DFT results

Mn3Sr2As2O2 (I4/mmm)
functional: r2SCAN meta-GGA
density of states within about 0.2 eV of the Fermi energy: 0.363 states/eV per atom
spin polarisation of the electronic states near the Fermi level: -20.31 %
largest atomic spin magnetic moment: 4.266 μ_B
expt.: ordered moment = 3.5 μB (for Mn, 4 K, neutron powder diffraction)

Ga5InMg6 (C2/m)
functional: PET-MAD-S 1.6 (machine-learned potential)
GH: 20.35 GPa
isotropic Young's modulus in the Voigt–Reuss–Hill (VRH) scheme: 53.95 GPa
ν (Hill average): 0.326
vL (polycrystal): 4.234 km s⁻¹
transverse elastic wave velocity in the polycrystal: 2.152 km s⁻¹
Debye temperature from elastic constants: 268.2 K